{"compound": "Bi2CrAlO6", "space_group": "No. 146", "method": "SevenNet-l3i5 (machine-learned potential)", "volume [Å3/atom]": 11.9}
{"compound": "HfIr2Ga", "space_group": "No. 139", "method": "MS1", "volume [Å3/atom]": 15.3}
{"compound": "BaHgSe2", "space_group": "No. 38", "system": "-1% uniaxial strain along [100]", "method": "r²SCAN", "volume [Å3/atom]": 31.7, "measured": "unstrained BaHgSe2 (Pmc21): volume = 30.76 Å³/atom (153 K, diffraction)"}
{"compound": "2H-SnS2", "space_group": "P-3m1", "method": "r²SCAN+D3(BJ)", "volume [Å3/atom]": 23.0}
{"compound": "Ba2TaSnO6", "space_group": "No. 123", "method": "TM", "volume [Å3/atom]": 14.6}
{"compound": "ordered Mg0.5Cd0.5O", "space_group": "No. 59", "method": "optB88-vdW", "volume [Å3/atom]": 11.6}
{"compound": "TiNbMo4", "space_group": "No. 164", "method": "SCAN+rVV10", "volume [Å3/atom]": 15.8}
{"compound": "TiTa2Ru5Al2", "space_group": "No. 123", "method": "GGA-PBEsol", "volume [Å3/atom]": 14.4}
{"compound": "In2AlPSb2", "space_group": "No. 44", "method": "B3LYP", "volume [Å3/atom]": 30.9}
{"compound": "Pb2TiF8", "space_group": "No. 12", "method": "rVV10", "volume [Å3/atom]": 16.2}
{"compound": "ordered InP0.25As0.25Sb0.5", "space_group": "No. 160", "method": "r²SCANh+SOC", "volume [Å3/atom]": 30.7}
{"compound": "ordered Ga0.75Al0.25P0.5As0.5", "space_group": "No. 38", "method": "GGA-PBEsol", "volume [Å3/atom]": 21.4}
{"compound": "Mg3Al", "space_group": "No. 221", "method": "DFT-LDA", "volume [Å3/atom]": 20.0}
{"compound": "HfPd3Au2", "space_group": "No. 65", "method": "GGA-PBEsol", "volume [Å3/atom]": 16.0}
{"compound": "CdHg2ZnS4", "space_group": "Amm2", "method": "HSE", "volume [Å3/atom]": 24.3}
{"compound": "AuSnSb2", "space_group": "No. 65", "system": "at 0.5 GPa", "method": "rev-vdW-DF2", "volume [Å3/atom]": 27.1}
{"compound": "Ag4SnSb", "space_group": "No. 99", "method": "MACE-MPA-0 (machine-learned potential)", "volume [Å3/atom]": 21.5}
{"compound": "ordered AlAs0.5P0.25Sb0.25", "space_group": "No. 82", "method": "MS1", "volume [Å3/atom]": 24.0}
{"compound": "sodium hydrosulfide", "space_group": "No. 11", "method": "GGA-PBEsol", "volume [Å3/atom]": 16.6}
{"compound": "Au2Cd3", "space_group": "No. 166", "method": "PET-MAD-S 1.6 (machine-learned potential)", "remark": "doubtful: it relaxed to a cell whose proportions differ from the given one's by over 8%", "volume [Å3/atom]": 19.8}
{"compound": "ordered CdS0.5Se0.5", "space_group": "No. 160", "system": "+3% biaxial strain in the (0001) plane", "method": "PET-OMat-S (machine-learned potential)", "volume [Å3/atom]": 29.0}
{"compound": "BaSr5O6", "space_group": "No. 189", "method": "rigid-ion Morse (force field)", "volume [Å3/atom]": 17.8}
{"compound": "KCdSbI5Br", "space_group": "No. 1", "method": "HSE", "volume [Å3/atom]": 44.0}
{"compound": "Y3CuSnS7", "space_group": "No. 173", "system": "+2% biaxial strain in the (0001) plane", "method": "r²SCAN", "volume [Å3/atom]": 21.7}
{"compound": "B2NSb", "space_group": "R3m", "method": "HSE", "volume [Å3/atom]": 11.9}
{"compound": "Cs2KOBr", "space_group": "No. 123", "method": "r²SCAN", "volume [Å3/atom]": 35.5}
{"compound": "AcKSe2", "space_group": "R-3m", "system": "-3% biaxial strain in the (0001) plane", "method": "GGA-PBEsol", "volume [Å3/atom]": 32.3}
{"compound": "La2RhZnC", "space_group": "P4/mmm", "method": "vdW-DF2", "volume [Å3/atom]": 24.1}
{"compound": "ordered SnS0.8Se0.2", "space_group": "No. 166", "method": "r²SCAN+rVV10", "volume [Å3/atom]": 24.6}
{"compound": "AuAg2In", "space_group": "No. 22", "method": "r²SCAN", "volume [Å3/atom]": 18.3}
{"compound": "Pb2BiInS5", "space_group": "No. 36", "method": "GGA-PBEsol", "volume [Å3/atom]": 24.0}
{"compound": "Sr3Sc2O5S", "space_group": "No. 123", "system": "+2.25% biaxial strain in the (001) plane", "method": "r²SCAN", "volume [Å3/atom]": 16.7}